Calculated properties

tetragonal In<sub>2</sub>Ga<sub>2</sub>AlAs<sub>5</sub> (I-4m2) by GGA-PBEsol → heat of formation -0.27 eV atom⁻¹
ScZn2 (P6/mmm) by HSE12s → volume 17.9 Å3/atom
trigonal Sn<sub>2</sub>SSe<sub>2</sub>Te (P3m1) by DFT-LDA → volume 24.8 Å3/atom
trigonal MgZn<sub>3</sub>S<sub>4</sub> (P3m1) by DFT-LDA → computed smallest direct gap 2.138 eV [experiment: Zn0.75Mg0.25S (alloy, P63mc): band gap 3.95 eV (film, 300 K, optical transmission)]
tetragonal SrCr<sub>2</sub>C<sub>2</sub> (I4/mmm), biaxial ε<sub>∥</sub> = +1%, (001) plane by r²SCAN → a 3.713 Å, c 10.70 Å, theoretical density 4.857 g/cm^3, mean distance to the closest neighbouring atom 2.254 Å, minimum first-shell coordination distance d<sub>min</sub> of Sr 3.253 Å, longest Sr–X distance (X = first-shell neighbor) 3.713 Å
orthorhombic MgScPt (Cmcm) by r²SCAN → a 4.327 Å, cell length b 9.252 Å, c 5.585 Å, theoretical density 7.853 g/cm^3, mean distance to the closest neighbouring atom 2.768 Å
CdZn3STe3 (Amm2) by HISS → volume 27.5 Å3/atom
Ta4NiIr7 (C2/m) by r²SCAN → lowest zone-centre optic mode frequency (negative when imaginary) 61.25 cm^-1
monoclinic CaSe<sub>2</sub> (C2/c), in the SrSe<sub>2</sub> lattice by mBJ → computed smallest direct gap 1.175 eV
hexagonal SrMgAl<sub>4</sub> (P6/mmm), +2% uniaxial strain parallel to [11-20] by HSE → average DOS within approximately ±0.2 eV of the Fermi level 0.398 states/eV per atom
monoclinic MgZn<sub>3</sub>Si<sub>2</sub>O<sub>8</sub> (Cm) by GGA-PBEsol (remark: doubtful: the cell and its end members may not have kept one structure) → E<sub>mix</sub> (ref. Mg<sub>2</sub>SiO<sub>4</sub> and Zn<sub>2</sub>SiO<sub>4</sub>, both Cmc21) 2.343 meV per atom
matlockite-type BaHCl by r²SCAN → low-frequency dielectric constant 8.6
cubic BaGeF<sub>6</sub> (Fm-3m) by GGA-PBEsol → mean electronic dielectric constant ε<sub>∞</sub> 1.890, n<sub>avg</sub> (long-wavelength limit, mean over directions) 1.375, signed birefringence (n<sub>ε</sub> − n<sub>ω</sub>) 0.000, lowest zone-centre optic mode frequency (negative when imaginary) -34.64 cm^-1
rhombohedral CaSb<sub>2</sub>ZrO<sub>6</sub> (R3) by MACE-MPA-0 (machine-learned potential) → G<sub>H</sub> 21.18 GPa, Young's modulus (Voigt–Reuss–Hill average) 55.22 GPa, stiffness matrix element C11 106.6 GPa, stiffness matrix element C12 55.96 GPa, stiffness matrix element C13 16.12 GPa, stiffness matrix element C33 62.80 GPa
tetragonal HfV<sub>2</sub>O<sub>4</sub> (I4<sub>1</sub>/amd) by r²SCAN → net spin moment 0.00 μB per atom
zinc-blende InSb by r2SCAN-L → volume 35.7 Å3/atom [experiment: volume 33.98 Å³/atom (diffraction)]
CaAl2TiO6 (R3) by evGW@r2SCAN → computed smallest direct gap 6.919 eV
tetragonal Ti<sub>8</sub>Fe<sub>2</sub>ZnCd (I4/mmm), +1.5% axial strain along [001] at fixed cross-section by GGA-PBEsol → lowest zone-centre optic mode frequency (negative when imaginary) 101.7 cm^-1
MgO (P42/mnm) by GGA-PBEsol → volume 12.4 Å3/atom [experiment: MgO (Fm-3m): volume 9.35 Å³/atom (300 K, diffraction)]
tetragonal MgPtPd<sub>2</sub> (P4/mmm) by HSE12s → bulk modulus 154 GPa
ZrCuAl (P63/mmc) by GGA-PBEsol → average DOS within approximately ±0.2 eV of the Fermi level 0.852 states/eV per atom, G<sub>H</sub> 64.75 GPa, Young's modulus (Voigt–Reuss–Hill average) 165.7 GPa, stiffness matrix element C11 223.8 GPa, stiffness matrix element C12 75.46 GPa, stiffness matrix element C13 98.91 GPa
stannite Cu2ZnSiTe4 (I-42m), -0.75% uniaxial strain along [110] by r²SCAN → lowest zone-centre optic mode frequency (negative when imaginary) 56.90 cm^-1
orthorhombic BaSrMgAs<sub>2</sub> (Cmc2<sub>1</sub>) by GGA-PBEsol → volume 29.6 Å3/atom
trigonal CdZn<sub>3</sub>S<sub>2</sub>Se<sub>2</sub> (P3m1) by M11-L → effective mass of electrons 0.16 m0